DFT results

Formula & Symmetry & System & Theory & Remark & Result & experimental value \\
\hline
Mn₅Fe₅B₄Si₂ & Cm, no. 8 & -1% biaxial strain in the (001) plane & PBEsol & - & longest distance from Fe to its first shell of neighbours 2.499 Å; strain normal to the (001) plane 0.632 % & - \\
MgNiSc4O8 & F-43m & - & PET-OMat-S (machine-learned potential) & without LO-TO splitting & highest zone-center phonon frequency 605 cm⁻¹ & - \\
KScNb₂O₆ & P4/mmm, no. 123 & - & PBEsol & - & volume 13 Å³ per atom & - \\
ZrTi₃O₈ & P1, no. 1 & -0.5% biaxial strain in the (001) plane & rigid-ion Morse (force field) & doubtful & volume 12 Å³ per atom & - \\
La2Ru3Pt3B4 & P6/mmm & -3% biaxial strain in the (10-10) plane, other dimensions held & PET-OMat-S (machine-learned potential) & - & energy relative to the unstrained cell 39.34 meV/atom; mean in-plane stress, positive in tension -16.07 GPa & - \\
Mn₂FePd₃ & Cmmm, no. 65 & +1.8% shear strain between [100] and [001] & LDA & - & density of states within about 0.2 eV of the Fermi level 1.093 states/eV per atom; spin polarisation near the Fermi level -20.43 %; largest spin moment on one atom 3.248 μB; energy relative to the unstrained cell 1.454 meV/atom; shear stress 1.955 GPa & - \\
SnSSe & P2/m, no. 10 & - & LDA & - & formation energy -0.4 eV per atom & - \\
NdB6 & Pm-3m & - & r²SCAN & - & density of states within about 0.2 eV of the Fermi level 0.506 states/eV per atom; spin polarisation near the Fermi level 87.44 %; largest spin moment on one atom 3.117 μB & ordered moment 1.74 μB (for Nd, roughly) \\
SnSi9 & R3m & - & PBE & - & density 2.834 g/cm³; mean distance to the nearest neighbour 2.384 Å; lattice constant a 3.942 Å; lattice constant c 48.52 Å; mean distance from the Sn site to its 4 nearest neighbours 2.539 Å & - \\
SnNiPF & P4/mmm, no. 123 & - & PBE & without LO-TO splitting & highest zone-center phonon frequency 353 cm⁻¹ & - \\
BaSrZr₂O₆ & P4/mmm, no. 123 & -1.5% biaxial strain in the (001) plane & LDA & - & computed smallest direct gap 3.393 eV & - \\
NiCo₂Te₄ & Fd3̄m, no. 227 & - & PET-OMat-S (machine-learned potential) & - & shear modulus (Hill average) 31.08 GPa; Young's modulus (Hill average) 83.22 GPa; elastic constant C11 135.7 GPa; elastic constant C12 61.17 GPa; elastic constant C44 27.53 GPa; Poisson's ratio (Hill average) 0.339 & - \\
Pb2ZrTiO6 & Amm2 & - & PBEsol & without LO-TO splitting & highest zone-center phonon frequency 718 cm⁻¹ & - \\
Ca₄GeBr₄ & P4̄3m, no. 215 & - & PET-OMat-S (machine-learned potential) & - & shear modulus (Hill average) 3.13 GPa; Young's modulus (Hill average) 9.01 GPa; elastic constant C11 40.43 GPa; elastic constant C12 18.53 GPa; elastic constant C44 0.86 GPa & - \\
Ba₂TaRuO₆ & P4/mmm, no. 123 & - & PBEsol & - & density of states within about 0.2 eV of the Fermi level 0.311 states/eV per atom; spin polarisation near the Fermi level -25.37 %; largest spin moment on one atom 0.681 μB & - \\
WO₂ & - & nanosheet & PBE & without LO-TO splitting & highest zone-center phonon frequency 695 cm⁻¹ & - \\
PtSi & Pm-3m & - & PET-OMAD-S (machine-learned potential) & - & bulk modulus 190 GPa & - \\
Ge₅S₃Se₂ & Imm2, no. 44 & - & PBE & - & formation energy -0.2 eV per atom & - \\
zinc blende ZnS & - & - & r²SCAN & - & volume 20 Å³ per atom & volume 19.09 Å³/atom (diffraction) \\
PdCrO₂ & C2/m, no. 12 & +2% biaxial strain in the (001) plane & PBEsol & - & longest distance from O to its first shell of neighbours 1.995 Å; strain normal to the (001) plane -1.155 % & - \\
SiGe & P6₃/mmc, no. 194 & - & PBE & - & volume 18 Å³ per atom & - \\
AuAg₁₂In₃ & Pmmm, no. 47 & +1.6% uniaxial strain along [010] & LAK & - & computed band gap 0.0 eV & - \\
Al₂Te₃ & - & nanosheet & PET-OMAD-S (machine-learned potential) & - & formation energy -0.3 eV per atom & - \\
elpasolite Cs₂NaYF₆ & - & - & GW (G0W0 from PBE) & - & computed smallest direct gap 10.15 eV & - \\
Cd₆S₅Te & P3m1, no. 156 & -2.25% biaxial strain in the (0001) plane, other dimensions held & MACE-MPA-0 (machine-learned potential) & - & energy relative to the unstrained cell 9.514 meV/atom; mean in-plane stress, positive in tension -2.546 GPa & - \\
Cu & I4/mmm, no. 139 & - & AM05 & doubtful: it includes the strain energy of another functional's geometry & energy relative to the P63/mmc structure 38.32 meV/atom & - \\
LaMn4Bi12 & Im-3 & - & PBE & - & net magnetic moment 0.7 μB per atom & - \\
MgZnPI & P3m1 & +1.6% biaxial strain in the (0001) plane, other dimensions held & PBEsol & - & lowest optical phonon at the zone centre (negative if imaginary) 58.69 cm⁻¹ & - \\
RuNiGe₂ & P2₁, no. 4 & - & PET-MAD-S 1.6 (machine-learned potential) & - & volume 13 Å³ per atom & - \\
TaV3O8 & Cmmm & - & PBEsol & - & density of states within about 0.4 eV of the Fermi level 0.427 states/eV per atom; spin polarisation near the Fermi level 88.82 %; largest spin moment on one atom 1.066 μB & - \\
Ge₂SnTiO₆ & P4mm, no. 99 & - & PBE & doubtful: it includes the strain energy of another functional's geometry & formation energy -1.6 eV per atom & - \\
CdZn₄Te₅ & R3m, no. 160 & - & PBEsol & - & density 5.767 g/cm³; mean distance to the nearest neighbour 2.642 Å; lattice constant a 4.345 Å; lattice constant c 53.48 Å; mean distance from the Te site to its 4 nearest neighbours 2.667 Å & - \\